First-principles data

NiPdGe2 (No. 31) by PET-OMAD-S (machine-learned potential) → volume 14.6 Å³ per atom
ordered W0.75Mo0.25O3 (No. 75) by DFT (r2SCAN) → volume 13.5 Å³ per atom
TiAl2SrO6 (No. 123) by DFT (PBEsol) → volume 9.9 Å³ per atom
Ti2Hf2C3N (No. 166), +2% biaxial strain in the (0001) plane by DFT (r2SCAN) → volume 11.5 Å³ per atom
BiScO3 (No. 8) by MACE-MPA-0 (machine-learned potential) → volume 14.3 Å³ per atom [expt.: BiScO3 (C2): volume 13.73 Å³/atom (diffraction)]
NiCo4Fe5 (No. 65), +2.4% biaxial strain in the (001) plane by EAM (force field) → volume 11.5 Å³ per atom
ordered Ta0.5Nb0.5C (No. 174) by DFT (PBEsol) → volume 11.9 Å³ per atom
cubic TiSrO3 by DFT (PBEsol) → volume 11.8 Å³ per atom [expt.: volume 11.91 Å³/atom (diffraction)]
AgO (No. 131) by DFT (LDA) → volume 14.0 Å³ per atom [expt.: AgO (C2/c): volume 13.33 Å³/atom (diffraction)]
ordered Sn0.25Si0.75 (No. 42) by DFT (LDA) → volume 23.8 Å³ per atom
VZrC2 (No. 123) by DFT (PBEsol) → volume 10.8 Å³ per atom
FeCo (No. 11) by DFT (PBEsol) → volume 10.9 Å³ per atom [expt.: FeCo (Pm-3m): volume 11.66 Å³/atom (diffraction)]
Pd5Co9 (No. 156) by DFT (PBEsol) → volume 12.1 Å³ per atom
FeNi (No. 166), +1% uniaxial strain along [0001] by EAM (force field) → volume 11.3 Å³ per atom [expt.: unstrained FeNi (P4/mmm): volume 11.49 Å³/atom (diffraction)]
AgRu2Ta (No. 225), at 5 GPa by DFT (PBEsol) → volume 14.8 Å³ per atom
NiRu (No. 123) by PW91 → volume 12.4 Å³ per atom
In2AlSb3 (P3m1) by DFT (PBE) → volume 34.3 Å³ per atom
TiNiSi (F-43m) by DFT (PBE) → volume 14.4 Å³ per atom [expt.: TiNiSi (Pnma): volume 13.19 Å³/atom (diffraction)]
SbGaSe2Te (R3m) by PBE+D3(BJ) → volume 25.6 Å³ per atom
ordered Ge0.75Si0.25 (No. 156) by DFT (PBE) → volume 23.0 Å³ per atom
CdMnSe2 (P3m1) by DFT (PBE) (remark: not the ground state) → volume 27.6 Å³ per atom
willemite-II Si3N4, at 8 GPa by MS2 → volume 9.3 Å³ per atom [expt.: Si3N4 (P63/m) at ambient pressure: volume 10.39 Å³/atom (150 K, diffraction)]
Ti2CoNiGe2 (Pmn21), +1.2% biaxial strain in the (001) plane by PET-OMat-S (machine-learned potential) → volume 14.1 Å³ per atom
Al2NiCo (No. 123), at 4 GPa by DFT (LDA) → volume 10.9 Å³ per atom